- Y₂IrGe (space group Amm2), spin-orbit: if heavy: the bands' velocities (r2SCAN, with PBEsol's spin-orbit correction) plasma energy ħω_p calculated with r2SCAN, including any SOC shift 2.98 eV
- HoPtAl (space group Pnma): r2SCAN E_f -1.3 eV atom⁻¹
- BaAl₂Ti₂O₈(0001) (space group P3̄): r2SCAN surface energy γ 0.6 J/m²
- La₂FeAlO₆ (space group P2₁/c): r2SCAN+U density ρ 6.55 g/cc, E_hull (compound itself excluded from the hull) 21 meV atom⁻¹
- Zn₃In₂Te₆ (space group C2), temperature: 300: r2SCAN phonon thermal conductivity κph in the direction where it is highest, from the Boltzmann equation with r2SCAN at room temperature 4.04 W/m·K, κL (avg., isotopically pure, 300 K, r2SCAN-BTE) 3.91 W/m·K, four-phonon (4ph) share of scattering among the phonons responsible for heat transport at room temperature from the Peierls–Boltzmann equation in r2SCAN 10.6 %, mean free path above which phonons carry half of the heat at room temperature (Boltzmann transport, r²SCAN) 96.0 nm, lattice thermal conductivity along the a axis at room temperature from the Boltzmann transport equation with r2SCAN 3.94 W/m·K, phonon thermal conductivity along b at room temperature from r²SCAN Boltzmann transport calculations 3.75 W/m·K
- Cu₈Ga (space group I4/mmm): linear response in r2SCAN electron-phonon coupling parameter λel-ph 0.20
- La₃NiGa₁₀ (space group Pmmm): linear response in r2SCAN electron-phonon coupling strength from r²SCAN with any correction for spin-orbit interaction 0.45
- Cu₃SeBr₂(010) (space group Imm2): r2SCAN surface energy γ 0.1 J/m²
- Ho₄Zr₃O₁₂ (space group P1̄): r2SCAN+rVV10 shear modulus of elasticity 83 GPa, E 217 GPa
- Zr2Pd2In (space group P4/mbm): r2SCAN shear modulus of elasticity 53 GPa, E 140 GPa
- NaSn₂As₂ (space group R3̄m): r2SCAN+rVV10 mean atomic volume 25 Å³/atom [observed: volume 25.55 Å³/atom (diffraction)]
- BaMg₂Ge₂ (space group I4/mmm): r2SCAN density ρ 4.45 g/cc, E_hull (compound itself excluded from the hull) -13 meV atom⁻¹, crystal binding energy relative to isolated atoms 3.20 eV atom⁻¹, density of states at the Fermi level 0.18 per eV per atom
- CaPd₅Si (space group P4/mmm): r2SCAN E_f -0.6 eV atom⁻¹
- GaGe₂As (space group I4̄2d): r2SCAN+rVV10 phonon thermal conductivity κph in the direction where it is highest, from the Boltzmann equation with r2SCAN at room temperature 28.05 W/m·K
- Na₂Sr₂Ag₁₅(101̄4) (space group R3̄m): PBEsol surface energy γ 0.9 J/m²
- MgCdZn₂Te₄(103) (space group I4̄2m): r2SCAN+rVV10 surface energy γ 0.5 J/m²
- hexagonal BaTiO3 (space group P63/mmc): r2SCANh E_f -3.4 eV atom⁻¹ [observed: BaTiO3 (P4mm): formation enthalpy -3.4405 eV/atom (298 K)]
- Al₂Te₄O₁₁ (space group P2₁/c): HSE06 high-frequency dielectric constant ε∞ 3.64, frequency of the lowest Γ-point optical mode -31 cm^-1, highest phonon frequency at Γ with the non-analytical term correction 889 cm^-1
- ordered Pd₃Ga₀.₅Al₀.₅ (space group P4/mmm): Meep, on r2SCAN wire-grid polarisation extinction ratio for 365 nm light 24.9 dB, pass-axis transmittance of the wire grid at 365 nm 68 %
- Hf₂ZnN (space group P6₃/mmc), gap: HSE06: an index that was given by hand (remark: with an index that was given by hand) best focus (BF) difference between two pitches on the photomask 9.2 nm, thickness giving an optical density (OD) of 3 at a wavelength of 193 nm 70 nm, photomask dense-line image contrast 95.4 %, 193 nm refractive index (RI) of the film 1.33, extinction coefficient k of the film at 193 nm 1.57
- Ca₃Ga₂N₄ (space group C2/c): Boltzmann equation in r2SCAN coherence fraction κC/(κP + κC) at room temperature from r2SCAN BTE calculations 11.40 %, lattice thermal conductivity anisotropy ratio κ_max/κ_min at room temperature (BTE, r2SCAN) 1.42, minimum over directions of the lattice thermal conductivity κl at room temperature from r2SCAN Boltzmann transport 4.05 W/m·K, average phonon linewidth-to-frequency ratio at room temperature from the Boltzmann transport equation with r2SCAN 2.33 %, Tr(κL)/3 (r2SCAN, T = 300 K) 4.73 W/m·K
- CuNi₂O₄ (space group Fd3̄m): r2SCAN E_f -1.0 eV atom⁻¹
- NaBa₄Cd₃ (space group P4/mmm): r2SCAN incompressibility 15 GPa
- CdI2-type SiS2 (space group P-3m1): PBEsol, with the gap widened to HSE06's ion-clamped dielectric constant (Eg increased to the HSE06 value) 6.2, static dielectric constant with the band gap corrected to the HSE06 value 10.6
- CuZn₂AlTe₄ (space group I4̄2m): phonons at Γ and the response to a field (r2SCAN+rVV10) static dielectric constant εs (AMSET input) 10.3, effective POP energy 27 meV
- MgB₄ (space group Pnma), temperature: 300, mass of: Mg, mass: 6.0: Boltzmann equation in r2SCAN, with Mg's mass set to 6 r2SCAN Boltzmann-transport lattice thermal conductivity κ_lat at room temperature, averaged over x, y and z, with the mass of one element artificially changed 29.33 W/m·K, largest principal value of the r2SCAN BTE lattice thermal conductivity tensor at room temperature with the mass of one element artificially altered 37.00 W/m·K, r2SCAN BTE phonon thermal conductivity κph in the direction of poorest heat conduction at room temperature, with one element assigned a different mass 24.77 W/m·K, lattice thermal conductivity anisotropy κ_max/κ_min at room temperature with one element's mass changed (BTE, r2SCAN) 1.49, κ_lat (avg., isotopically pure, 300 K, r2SCAN-BTE, mass of one element modified) 30.79 W/m·K, average frequency-normalised phonon broadening at room temperature from Boltzmann transport in r2SCAN with a modified mass for one element 0.98 %
- Sr₃In (space group P6₃/m): PBEsol mean atomic volume 41 Å³/atom
- RuPt₈ (space group I4/mmm): r2SCAN density ρ 20.09 g/cc, E_hull (compound itself excluded from the hull) -1 meV atom⁻¹, crystal binding energy relative to isolated atoms 5.76 eV atom⁻¹, density of states at the Fermi level 0.92 per eV per atom
- NaBC4N4 (space group Fd-3m): r2SCAN (remark: without LO-TO splitting) maximum zone-center phonon frequency (no LO-TO splitting) 2324 cm^-1
- PrPt₂ (space group Fd3̄m): r2SCAN mean atomic volume 20 Å³/atom [observed: volume 19.09 Å³/atom (diffraction)]
- RuIrO₄ (space group Cmmm): r2SCAN+DMFT at 600 K with no U on the anions ∫σ_DMFT(ω)dω/∫σ_band(ω)dω for ħω below 0.5 eV 101 %, T_vis of a 10 nm film from DMFT 76.2 %, α_sol (flat metal surface, DMFT) 55 %, optical absorption coefficient α at λ = 633 nm (DMFT) 37.0 per μm, reflectivity at 633 nm (DMFT) 43 %, PM-phase bandgap Eg in the DMFT calculation of optical spectra 0.0 eV
- SiSe (space group Pnma): HSE06 computed energy gap 0.4 eV